| Formula | Symmetry | Case | experimental value | Method | Remark | Formation enthalpy [eV/atom] |
|---|---|---|---|---|---|---|
| TbSnAs | P-6m2 | - | - | PBEsol | - | -0.56 |
| monoclinic BiSbS$_3$ | C2/m, no. 12 | - | - | PBE+D3(BJ) | - | -0.42 |
| orthorhombic HfNbVMoO$_8$ | Pmmm, no. 47 | - | - | r2SCAN | doubtful: it includes the strain energy of another functional's geometry | -2.77 |
| tetragonal CaSrO$_2$ | P4/mmm, no. 123 | - | - | PBE | doubtful: it includes the strain energy of another functional's geometry | -2.76 |
| SnPt2Se6 | P-3m1 | - | - | PBE+D3(BJ) | - | -0.37 |
| tetragonal LaAlSi | I4$_1$md, no. 109 | - | - | MACE-MPA-0 (machine-learned potential) | - | -0.68 |
| tetragonal SnZnO$_2$ | P4/nmm, no. 129 | - | - | PBE | doubtful: it includes the strain energy of another functional's geometry | -1.18 |
| MgCdInGa3O8 | R3m | - | - | PBE | doubtful: it includes the strain energy of another functional's geometry | -1.79 |
| TiTaMoSi6 | P2 | - | - | LDA | doubtful: it includes the strain energy of another functional's geometry | -0.59 |
| ZnSiN2 | R3m | - | - | PBEsol | - | -0.77 |
| cubic La$_2$FeAlO$_6$ | Fm-3m, no. 225 | - | - | PBE | doubtful: it includes the strain energy of another functional's geometry | -2.83 |
| GaAl2As3 | Imm2 | - | - | SevenNet-l3i5+D3(BJ) (machine-learned potential) | - | -0.40 |
| monoclinic YAl$_5$N$_6$ | P2/m, no. 10 | - | - | PET-OMAD-S (machine-learned potential) | - | -1.31 |
| InSn | P63/mmc | - | - | rev-vdW-DF2 | - | 0.09 |
| trigonal Zn$_2$SeO | P3m1, no. 156 | - | - | PBE | - | -0.86 |
| rhombohedral Zn$_7$S$_4$Se$_3$ | R3m, no. 160 | R3m order with 14% unlike pairs | - | PBEsol | - | -0.74 |
| trigonal Ga$_2$Al$_2$N$_3$Sb | P3m1, no. 156 | - | - | PBE | - | -0.64 |
| Pb6C5Ge | P3m1 | - | - | MACE-MPA-0 (machine-learned potential) | doubtful: it includes the strain energy of another functional's geometry | 1.26 |
| monoclinic Zr$_3$SiO$_8$ | P2/m, no. 10 | - | - | optB86b-vdW | doubtful: it includes the strain energy of another functional's geometry | -3.33 |
| HfSe2 | P63/mmc | - | - | PBE+D3(BJ) | - | -1.16 |
| cubic GeTe | F-43m, no. 216 | - | GeTe (R3m): formation enthalpy = -49.5 kJ/mol (powder, 298 K) | LAK | - | 0.24 |
| orthorhombic MgZnSe$_2$ | Cmmm, no. 65 | - | - | PBE | - | -0.94 |
| K2TaNbS6 | P4/mmm | - | - | PBE | doubtful: it includes the strain energy of another functional's geometry | -0.98 |
| tetragonal TiTaAl$_2$ | I4/mmm, no. 139 | - | - | PBEsol | - | -0.33 |
| trigonal V$_2$C | P-3m1, no. 164 | - | V2C (phase not stated): formation enthalpy = -147.28 kJ/mol (298 K) | PET-MAD-S 1.6 (machine-learned potential) | - | -0.60 |
| rhombohedral GaAl$_5$N$_6$ | R3, no. 146 | - | - | SevenNet-l3i5 (machine-learned potential) | - | -1.30 |
| trigonal Mo$_3$S$_4$Se$_2$ | P-3m1, no. 164 | - | - | rVV10 | - | -0.60 |
| orthorhombic YZrTaV | Pmm2, no. 25 | - | - | PBEsol | - | 0.46 |
| Y2Co8GaAl | Cmmm | - | - | PBE | doubtful: it includes the strain energy of another functional's geometry | -0.23 |
| orthorhombic InGaNAs | I2$_1$2$_1$2$_1$, no. 24 | - | - | r2SCAN | - | -0.12 |
| CsScHf2O6 | Amm2 | - | - | PBE | - | -3.06 |
| monoclinic LaCo$_3$B$_4$O$_{12}$ | C2, no. 5 | - | - | PBE+U | - | -2.36 |